Simulation summary

SnPbAg (space group Fmmm, no. 69) by LDA -> density of states within about 0.2 eV of the Fermi level 0.375 states/eV per atom
Ga2AlN3 (space group P3m1), +0.8% uniaxial strain along [0001] by LDA -> computed band gap 2.40 eV; vs expt.: Ga2AlN3 (alloy, P63mc): band gap 4.09 eV (film, photoluminescence peak)
NbCr2NaO6 (space group R3, no. 146) by PBE+U -> formation energy -2.52 eV/atom
ScBN2 (space group C2/m, no. 12), (001) biaxial strain, ε = -2.4% by GGA-PBE -> lattice constant a 10.94 Å, lattice constant b 2.638 Å, lattice constant c 5.670 Å, density 3.774 g/cm³, mean distance to the nearest neighbour 1.634 Å, shortest distance from N to its first shell of neighbours 1.415 Å
Ga2Sc2SbN5 (space group I-4m2, no. 119) by r²SCAN (remark: doubtful) -> hole mass (harmonic mean over directions) 1.513 m_e
PtNiFe6 (space group P4/mmm, no. 123) by GGA-PBEsol -> formation energy 0.01 eV/atom
AlGaN2 (space group P3m1, no. 156), under +4.5% shear between [0001] and [1-100] by GGA-PBE -> energy relative to the unstrained cell 6.924 meV/atom, shear stress 4.387 GPa
Zn2CdMgS4 (space group Amm2, no. 38), (010) biaxial strain, ε = +2.4% by r²SCAN -> mean electron effective mass 0.20 m_e
Nb3TaO8 (space group Pmmm, no. 47) by GGA-PBE -> lattice constant a 2.915 Å, lattice constant b 7.021 Å, lattice constant c 7.026 Å, density 6.785 g/cm³, mean distance to the nearest neighbour 2.028 Å
LaO (space group Fm-3m, no. 225) by revPBE -> density of states within about 0.2 eV of the Fermi level 0.416 states/eV per atom, mean Fermi velocity 8.512 10⁵ m/s
ZrHfO4 (space group P2_1/c, no. 14) by PBE0@PBE -> computed smallest direct gap 6.438 eV
MoSSe (space group P-3m1, no. 164), uniaxial strain ε = +1.5% along [0001] by PBE0 -> computed band gap 1.87 eV; vs expt.: MoSSe (P3m1): optical gap 1.68 eV (film, 1 layer, photoluminescence)
In5PAs4 (space group I-4, no. 82), uniaxial strain ε = -1% along [100] by LDA -> computed band gap 0.00 eV
chalcopyrite BeSiN2 by GGA-PBE -> energy relative to the P-6m2 structure -1085 meV/atom
WC-type NbN, +1% axial strain along [0001] at fixed cross-section by MACE-MPA-0 (machine-learned potential) (remark: without LO-TO splitting) -> highest zone-center phonon frequency 531 cm-1
SnZn4Ni5 (space group P4/mmm, no. 123) by WC -> density of states within about 0.2 eV of the Fermi level 0.534 states/eV per atom